Simulation summary

Ge3S2Se3Te, isolated sheet by PBE+D3(BJ) → density of states N(E) averaged over approximately EF ± 0.4 eV 0.270 states/eV per atom
Cs2O in R-3m, (11-20) facet, thickness t = 10.7 Å by DFT-PBE → avg. NN distance rNN 2.703 Å, slab thickness d between the centres of the outermost atoms 8.835 Å, shortest nearest-neighbor distance 2.583 Å
MgZnO2 in P3m1, Al_Zn (site 2 of 3), 1 out of 9 by DFT-PBEsol → computed largest gap near EF 1.496 eV, computed energy separation between the highest filled and lowest empty states 0.000 eV [measured: MgZnO2 (alloy, P63mc): band gap = 4.5 eV (film)]
W3MoO12 in P4, neutral W vacancy (site 2 of 3), 32-atom cell by DFT-PBEsol (remark: doubtful) → net spin magnetic moment per cell 2 μB
Zn5S2Se2Te in I-4m2 by SevenNet-l3i5+D3(BJ) (machine-learned potential) → GH 22.23 GPa, VRH-averaged elastic modulus E 60.10 GPa, C11 101.6 GPa, C12 40.28 GPa, C13 59.18 GPa, C33 88.65 GPa
CsTlP2S6 in Imm2, (100) facet, thickness t = 14.2 Å by DFT-PBEsol → avg. NN distance rNN 2.285 Å, slab thickness d between the centres of the outermost atoms 13.60 Å, shortest nearest-neighbor distance 1.962 Å
Nb2WCN2 in Amm2, (010) facet, thickness t = 4.4 Å by SevenNet-l3i5 (machine-learned potential) → surface energy σ 2.34 J/m²
Al2GaPAs2 in Imm2, (100) facet, thickness t = 5.9 Å by DFT-PBEsol → ionization potential (IP) 5.33 eV
RbWO3 in Pm-3m by DFT-PBEsol → volume per atom 12.4 Å³/atom
C49 TiSi2 in Cmcm, (001) surface, 3.5 Å film by DFT (r2SCAN) → vacuum work function 4.35 eV [measured: TiSi2 (Fddd): work function = 3.95 eV]
Ni2In3 in P-3m1, (10-10) facet, thickness t = 11.3 Å by DFT-PBEsol → vacuum work function 4.49 eV
Hf4SeS7 in P3m1 by DFT (LDA) → conduction-band effective mass 0.48 m_e